DFT results

At the r²SCAN level, a neutral C interstitial in Si3C [P3m1] (36-atom cell, Si-rich) (remark: doubtful: it includes the strain energy of another functional's geometry) shows an energy of formation of 1.54 eV.
At the PBE+D3(BJ) level, a 2D sheet of TiS2 [P-3m1, no. 164] (1 layer) shows a formation enthalpy of -1.32 eV/atom.
At the GGA-PBE level, a (010) slab of Ti2CN [C2/m, no. 12] (6.0 Å film) (remark: doubtful) shows an electronic density of states near the Fermi level (within about 0.2 eV) of 0.505 states/eV per atom.
At the DFT-LDA level, O at the N position in Mg4HfN4 [P-43m, no. 215] (1 in 16) (remark: doubtful: it includes the strain energy of another functional's geometry) shows a substitutional energy of -1.79 eV.
At the r²SCAN level, a (100) slab of ZrVP [Pnma, no. 62] (13.1 Å film) (remark: doubtful: it includes the strain energy of another functional's geometry) shows a surface energy per unit area of 2.45 J/m².
At the MACE-MPA-0+D3(BJ) (machine-learned potential) level, ordered Hf0.5Zr0.25Ti0.25S2 [C2/m, no. 12] shows an atomic volume of 21.1 Å³/atom.
According to PET-MAD-S 1.6 (machine-learned potential), a (100) slab of TiSi [Cmmm, no. 65] (16.3 Å film) has a surface energy per unit area of 1.73 J/m².
At the GGA-PBEsol level, PtNiGeSi [P21/m, no. 11] shows a formation enthalpy of -0.55 eV/atom.
At the PET-OMat-S (machine-learned potential) level, the (11-20) surface of Ti4CN3 [R-3m] (6.0 Å film) shows a surface energy per unit area of 2.84 J/m².
At the GGA-PBEsol level, the (11-20) surface of NaSnS2 [R-3m] (5.8 Å film) shows an average nearest-neighbor distance of 2.636 angstrom, an extent of the slab's atomic coordinates along the surface normal of 3.804 angstrom and a shortest interatomic distance d_min of 2.523 angstrom.
According to EAM (force field), a (010) slab of NiAl3 [C2/m, no. 12] (6.9 Å film) has a surface energy per unit area of 1.24 J/m².
According to MEAM (force field), a (10-10) slab of NiPt [R-3m, no. 166] (3.9 Å film) has a surface energy per unit area of 1.79 J/m².
According to GGA-PBEsol, Sc2GaN3 [Cmc21, no. 36] has a highest Γ-point phonon frequency of the simulation cell of 664.4 cm-1.
According to GGA-PBEsol, a (11-20) slab of ordered In0.5Ga0.5As [P3m1, no. 156] (10.5 Å film) has an ionization potential of 5.04 eV.
At the GGA-PBEsol level, a neutral Si vacancy (site 4 of 6) in Si6C5Ge [P1, no. 1] (36-atom cell, from the pure elements) shows an energy of formation of 4.59 eV.
At the GGA-PBE level, ordered Hf0.75Zr0.25O2 [I-42m, no. 121] shows an a-axis lattice constant of 5.087 angstrom, a length of lattice vector c of 10.48 angstrom, a ρ_calc of 9.238 g/cm3 and an average nearest-neighbor distance of 2.064 angstrom.
Measurements on SnS2 (2H polytype, hexagonal layered, P-3m1) find an ionisation energy of 6.44 eV (single crystal, (001) face, 300 K, XPS valence band and secondary electron cut-off). At the HSE06@PBE level, a (001) slab of SnS2 [Fd-3m, no. 227] (10.5 Å film) shows an ionization potential of 6.61 eV.
At the GGA-PBEsol level, Cd2SO [P4/mmm, no. 123] shows a ρ_calc of 6.902 g/cm3, an average nearest-neighbor distance of 2.501 angstrom, a mean nearest-neighbour (NN) distance of oxygen for a coordination number of 6 of 2.541 angstrom and a mean nearest-neighbour (NN) distance of sulfur for a coordination number of 6 of 2.541 angstrom.
According to PBE+D3(BJ), a 2D sheet of ordered WS1.5Se0.5 [Cm, no. 8] (1 layer) has a calculated direct band gap of 1.821 eV.
According to r²SCAN, Al at the Sn position (next to 4 Ge) in SnGeSi [P3m1, no. 156] (1 in 8) has an electronic density of states near the Fermi level (within about 0.4 eV) of 0.136 states/eV per atom.
According to GGA-PBEsol, WZ AlAs has a highest Γ-point phonon frequency of the simulation cell of 357.1 cm-1.
As measured, AgCl (Fm-3m) has an ionisation energy of 6 eV (photoemission threshold). According to GGA-PBEsol, a (001) slab of NaCl-type AgCl (21.8 Å film) has an ionization potential of 5.34 eV.
At the GGA-PBEsol level, a (11-20) slab of Li2F [P-3m1, no. 164] (7.2 Å film) shows a work function Φ of 2.01 eV.
At the PBE+D3 level, Al5InP6 [P31m] shows a harmonic average of the effective mass of holes over crystal directions of 0.405 mₑ.
At the PBE+D3(BJ) level, a neutral Se vacancy (site 4 of 4) in ordered W0.75Mo0.25Se2 [P-6m2, no. 187] (36-atom cell) shows an average displacement of first-nearest-neighbor atoms away from the defect site of -0.080 angstrom and a max. displacement of host atoms of 0.089 angstrom.
At the r2SCAN+D3(BJ) level, Cl at the Se position (next to 3 Ta) in TaMoSe4 [P-6m2, no. 187] (1 in 16) shows an electronic density of states near the Fermi level (within about 0.4 eV) of 0.226 states/eV per atom.
At the GGA-PBEsol level, MgAl [R-3m] shows an incompressibility of 55 GPa.
According to SevenNet-l3i5 (machine-learned potential), F at the O position (next to 4 Mg and 2 Zn) in Mg5ZnO6 [C2/m, no. 12] (1 in 12) has a substitutional energy of 1.04 eV.
According to GGA-PBEsol, the (110) surface of W3Mo2 [C2/m] (8.4 Å film) has an electronic density of states near the Fermi level (within about 0.2 eV) of 0.745 states/eV per atom.
At the SCAN level, a (100) slab of ordered Ge0.25Si0.75 [Pmn21, no. 31] (7.8 Å film, hydrogen-capped) shows a calculated direct band gap of 2.329 eV.
According to GGA-PBEsol, a 2D sheet of ordered Al0.5Ga1.5PBr (remark: doubtful: the cell and its end members may not have kept one structure) has a mixing energy relative to isostructural Al2PBr and Ga2PBr sheets of 10.48 meV/atom.
At the SevenNet-l3i5 (machine-learned potential) level, a (0001) slab of Mo3TlTe3 [P63/m, no. 176] (11.5 Å film) shows a surface energy per unit area of 0.56 J/m².